Computed values

[PET-MAD-S 1.6 (machine-learned potential)] Be1 S3 Se2 Zn4 (space group I-4m2): bulk modulus = 72 GPa
[DFT (r2SCAN)] Mg1 S6 Sc2 Si1 (space group R-3): bulk modulus = 70 GPa
[MACE-MPA-0 (machine-learned potential)] Lu6 O12 Ta1 (space group R-3): bulk modulus = 156 GPa
[PET-OMat-S (machine-learned potential)] C4 Mo1 Si2 Ti1 (space group P3m1): bulk modulus = 188 GPa
[PET-OMat-S (machine-learned potential)] I6 In1 Mn1 Sn1 Tl1 (space group R3): bulk modulus = 17 GPa
[DFT-PBEsol] rock-salt tin monosulfide (space group Fm-3m): bulk modulus = 60 GPa; vs lab value: SnS (Pnma): bulk modulus 38.68 GPa (polycrystal, 97% dense, ultrasonic speeds)
[DFT-PBEsol] cubic Laves phase TaCo₂: bulk modulus = 271 GPa
[DFT (r2SCAN)] CsCl-type AgLa: bulk modulus = 55 GPa; vs lab value: bulk modulus 48.9 GPa (270 K, from measured elastic constants)